Simulation summary

- ice VIII (H₂O): r²SCAN atomic volume 6.3 Å^3/atom; vs lab value: volume 6.20 Å³/atom (diffraction)
- ThMnGe3 (space group I4mm): r²SCAN atomic volume 19.3 Å^3/atom
- V₂MoB₆ (space group No. 191): r²SCAN atomic volume 8.1 Å^3/atom
- YOsSi (space group No. 189): r²SCAN atomic volume 17.5 Å^3/atom
- Hf₂Pd₃Au₃ (space group No. 25): PBE atomic volume 17.3 Å^3/atom
- LiSe (space group No. 225): PBE atomic volume 18.3 Å^3/atom
- SrAl2S4 (space group I422): r²SCAN atomic volume 23.7 Å^3/atom
- WC-type TaAs: r2SCAN+rVV10 atomic volume 17.2 Å^3/atom